Simulation summary

Q: What does PBEsol give for AlGa3P4 [P-43m] (+2.4% biaxial strain in the (001) plane)?
A: The min. optical phonon freq. at Γ (imag. as negative) is 97.28 cm^-1.

Q: What does r²SCAN give for hexagonal K3Sb?
A: The min. optical phonon freq. at Γ (imag. as negative) is 39.30 cm^-1.

Task: estimate the Stillinger-Weber (force field) result for ZnTe [P6_3mc] (+1.5% uniaxial strain along [11-20], other dimensions held).
Answer: strain energy Es 1.598 meV per atom and uniaxial stress (tension positive) 1.225 GPa

Task: estimate the PBE result for Ir3Al4 [C2/m] (on the lattice of Ni3Al4).
Answer: calculated energy gap 0.00 eV

Q: What does PBE+D3(BJ) give for α-Si3N4 [P31c] (-0.5% biaxial strain in the (0001) plane)?
A: The harmonic mean of the directional hole effective masses is 1.472 m_0.

Q: What does LDA give for ordered ScIn0.5Ga0.5O3 [R-3] (R-3 order with 0% unlike pairs)?
A: The formation energy per atom is -2.91 eV per atom.

Task: estimate the PBEsol result for CdMg3SeTe3 [Pmm2].
Answer: conduction-band effective mass 0.16 m_0

Task: estimate the PBEsol result for Hf2SnSiO8 [I-4m2].
Answer: min. optical phonon freq. at Γ (imag. as negative) 48.00 cm^-1

Task: estimate the PBE result for L10 CoPt [P4/mmm].
Answer: density of electronic states g(E) within roughly 0.2 eV on either side of the Fermi level 1.080 states/eV per atom, mean Fermi speed 3.956 10⁵ m/s, spin polarisation in the vicinity of the Fermi level -63.64 % and highest spin moment of any atom 1.936 μB
Measurements on it find an ordered moment of 1.7 μB (for Co, on a powder).

Q: What does PET-OMat-S (machine-learned potential) give for Mo3Ir3Ge2Si [P-6]?
A: The C44 is 93.08 GPa.

Task: estimate the r²SCAN result for Co2ZrSi2 [I4/mmm] (+2.25% shear strain between [100] and [001]).
Answer: calculated energy gap 0.00 eV

Q: What does PBE give for Cs2NaYCl6 [Fm-3m] (remark: doubtful)?
A: The harmonic mean of the directional hole effective masses is 1.961 m_0.

Q: What does PBE give for Pb5Zr3Sn2O15 [R3m]?
A: The ρ_calc is 8.033 g/cm³, the average nearest-neighbor distance is 2.136 Å, the a-axis lattice constant is 5.902 Å, the c is 36.74 Å and the average first-shell bond length around the Sn site is 2.080 Å.

Task: estimate the PET-OMAD-S (machine-learned potential) result for ordered CaGa0.5In0.5 [Amm2].
Answer: min. optical phonon freq. at Γ (imag. as negative) 84.42 cm^-1

Q: What does PBEsol give for AgAuO2 [P-3m1]?
A: The density of electronic states g(E) within roughly 0.2 eV on either side of the Fermi level is 0.594 states/eV per atom and the mean Fermi speed is 2.686 10⁵ m/s.

Task: estimate the LDA result for RuCoSi4 [R-3m] (at 5 GPa).
Answer: density of electronic states g(E) within roughly 0.2 eV on either side of the Fermi level 0.342 states/eV per atom

Q: What does GW (G0W0@PBE) give for ZrO2 [P42/nmc]?
A: The calculated energy gap is 5.57 eV.
As measured, it has a band gap of 5.8 eV (tetragonal).

Q: What does HSE06@PBE give for Sn2OF2 [C2/m]?
A: The calculated lowest direct bandgap is 3.381 eV.

Task: estimate the PBEsol result for LiRhAl2 [Fm-3m] (+2% biaxial strain in the (001) plane).
Answer: volume per atom 13.6 A^3/atom
In experiments on unstrained LiRhAl2 (Fm-3m), the volume is 13.35 Å³/atom (diffraction).

Q: What does rev-vdW-DF2 give for ordered Si1.5Ge0.5C [P3m1] (at 4.5 GPa)?
A: The volume per atom is 13.2 A^3/atom.

Task: estimate the SCAN result for trigonal LiNbO3 (-1.5% biaxial strain in the (0001) plane) (remark: doubtful).
Answer: conduction-band effective mass 1.11 m_0

Q: What does PBE give for CoZrP2 [P4/nmm] (+3% uniaxial strain along [001])?
A: The density of electronic states g(E) within roughly 0.2 eV on either side of the Fermi level is 0.597 states/eV per atom, the strain energy Es is 8.140 meV per atom and the uniaxial stress (tension positive) is 6.128 GPa.

Task: estimate the PBE+U result for Ca2MnVO6 [I4/mmm].
Answer: total magnetic moment per atom 0.00 Bohr magnetons per atom

Q: What does PBE give for ordered Ge0.5Si0.5O2 [C2] (+1.5% biaxial strain in the (001) plane)?
A: The calculated lowest direct bandgap is 3.912 eV.